DFT results

crystal & symmetry & case & observed & theory & remark & result \\
\hline
In$_{2}$GaAlS$_{6}$ & Cm & - & - & HSE06@PBE & - & calculated lowest direct bandgap 2.114 eV \\
ZrMoS$_{4}$ & P$\bar{6}$m2 & - & - & RPBE & doubtful & DOS within ~0.2 eV of E$_{F}$ 0.169 states/eV per atom \\
IrPt$_{7}$Si$_{8}$ & Pm & +1.5% biaxial strain in the (100) plane & - & DFT-r2SCAN & - & longest Pt–neighbour distance in the first coordination sphere 2.998 Å; lattice strain Δd/d$_{0}$ of the (100) planes -1.206 % \\
δ′-Ti2N & I41/amd & -1% biaxial strain in the (100) plane & unstrained Ti2N (I41/amd): volume 12.58 Å³/atom (diffraction) & DFT-PBEsol & - & average volume per atom 12.2 Å³ per atom \\
tantalum carbide & P3m1 & - & - & DFT-r2SCAN & - & DOS within ~0.2 eV of E$_{F}$ 0.695 states/eV per atom \\
GeSi5N8 & Pm & +2.4% biaxial strain in the (010) plane, other dimensions held & - & GFN1-xTB (tight binding) & - & electron effective mass m* 0.90 m_0 \\
Ag$_{3}$Sb & Pmmn & -1% biaxial strain in the (010) plane & Ag3Sb (Pmmn): a = 4.85, b = 5.99, c = 5.24 Å (diffraction, on the paper's own axes); unstrained Ag3Sb (dyscrasite, Pmm2): density 9.74 g/cm³ & DFT-PBE & - & a-axis length 4.852 Å; b-axis length 6.109 Å; length of lattice vector c 5.332 Å; density ρ 9.359 g/cm³; average nearest-neighbor distance ⟨d$_{NN}$⟩ 2.968 Å; smallest first-neighbour distance of antimony 3.015 Å \\
In$_{3}$AlN$_{4}$ & P3m1 & - & - & DFT-r2SCAN & - & electron effective mass m* 0.09 m_0 \\
Ag$_{2}$ClBr & R$\bar{3}$m & - & - & PBE0@PBE & - & calculated lowest direct bandgap 2.839 eV \\
nickel chromate & Pnma & - & - & DFT-PBE & doubtful: it includes the strain energy of another functional's geometry & formation enthalpy -1.33 eV/atom \\
InTiF4 & P-43m & - & - & DFT-PBE & - & formation enthalpy -2.60 eV/atom \\
sodium ferrite & C2/m & +1% uniaxial strain along [001] & unstrained NaFeO2 (R-3m): saturation moment per atom 1.25 μB (in a saturating field, pulsed-field magnetization to 25 T) & DFT-r2SCAN & - & magnetization M 0.00 μB/atom \\
L10 NiPt & P4/mmm & - & Pt0.5Ni0.5 (alloy, Fm-3m): formation enthalpy -9.264 kJ/mol (298 K, solid solution, from solid Pt and Ni) & DFT-r2SCAN & doubtful: it includes the strain energy of another functional's geometry & formation enthalpy -0.09 eV/atom \\
MnCoPtNi & Pmm2 & +1% biaxial strain in the (100) plane, other dimensions held & - & SevenNet-0 (machine-learned potential) & - & E$_{strained}$ − E$_{unstrained}$ 2.745 meV atom⁻¹; average in-plane stress (tensile positive) 3.396 GPa \\
B$_{3}$PAs$_{2}$ & Imm2 & - & - & GFN1-xTB (tight binding) & - & calculated lowest direct bandgap 2.361 eV \\
Pt2GeSi & Pm & at 4 GPa & - & DFT-PBEsol & - & a-axis length 5.647 Å; b-axis length 3.608 Å; length of lattice vector c 11.95 Å; density ρ 13.39 g/cm³; average nearest-neighbor distance ⟨d$_{NN}$⟩ 2.441 Å; smallest first-neighbour distance of platinum 2.395 Å \\
lanthana & P6/mmm & +1% biaxial strain in the (0001) plane & unstrained La2O3 (P-3m1): static permittivity 30 (approximate value) & DFT-PBEsol & - & static relative permittivity 21.5 \\
WSSe & - & sheet & - & DFT-HSE06 & - & calculated E$_{gap}$ 0.00 eV \\
MnPtCoNi$_{5}$ & Pmmm & - & - & DFT-r2SCAN & - & magnetization M 1.19 μB/atom \\
Pt3NiGe2Si2 & Pm & - & - & DFT-PBE & - & formation enthalpy -0.51 eV/atom \\
SnHfSe$_{4}$ & Cmmm & - & - & DFT-PBE & - & formation enthalpy -0.67 eV/atom \\
cubic perovskite silver tantalate & - & +4.5% biaxial strain in the (001) plane, other dimensions held & - & HSEsol & - & calculated lowest direct bandgap 3.265 eV \\
lead metagermanate & R32 & - & PbGeO3 (R-3): volume 17.08 Å³/atom (293 K, diffraction) & r2SCAN+rVV10 & - & average volume per atom 12.8 Å³ per atom \\
MgSe$_{2}$ & P6$_{3}$/mmc & - & - & DFT-PBEsol & - & DOS within ~0.2 eV of E$_{F}$ 0.131 states/eV per atom \\
ZnTe & P63mc & - & ZnTe (F-43m): band gap 2.26 eV (298 K) & revPBE+D3 & - & calculated lowest direct bandgap 1.454 eV \\
Sc$_{2}$SeTe$_{2}$ & - & 2D sheet, +3% uniaxial strain in its plane, at right angles to a shortest lattice vector, other dimensions held & - & DFT-PBE & - & EA 4.63 eV \\
Ba$_{2}$NbPbO$_{6}$ & P4/mmm & at 2.5 GPa & - & DFT (LDA) & - & average volume per atom 14.7 Å³ per atom \\
CuIn$_{4}$AuSn$_{4}$ & C2 & - & - & PBE+D3 & doubtful: the k-mesh, or the interpolation on it, may be too coarse & DOS within ~0.2 eV of E$_{F}$ 0.372 states/eV per atom \\
W$_{3}$MoS$_{7}$Se & P3m1 & +2% biaxial strain in the (0001) plane & - & HSE06@PBE & - & calculated lowest direct bandgap 1.339 eV \\
RuCoNi & P3m1 & - & - & DFT-PBEsol & - & DOS within ~0.2 eV of E$_{F}$ 1.404 states/eV per atom; average v$_{F}$ 2.920 10⁵ m/s; spin polarisation in the vicinity of the Fermi level -19.05 %; largest local spin magnetic moment μ$_{spin}$ 1.654 μB \\
Ge$_{2}$CoZnS$_{4}$ & P4/mmm & - & - & DFT-PBEsol & - & formation enthalpy 0.04 eV/atom \\
wurtzite gallium nitride & P6$_{3}$mc & +1% biaxial strain in the (0001) plane & unstrained GaN (wurtzite, P63mc): band gap 3.39 eV (298 K) & GW (G₀W₀@PBEsol) & - & calculated E$_{gap}$ 3.00 eV \\